Measurements on CdK4As2 (R-3m) find a volume of 38.42 Å³/atom (diffraction). Within PET-OMAD-S+D3(BJ) (machine-learned potential), rhombohedral CdK4As2 (space group #166) is found to have an atomic volume of 34.9 Å^3/atom.
monoclinic GaIn3P2Sb2 (space group #8) was studied in PET-MAD-S 1.6+D3(BJ) (machine-learned potential), where its atomic volume equals 28.1 Å^3/atom.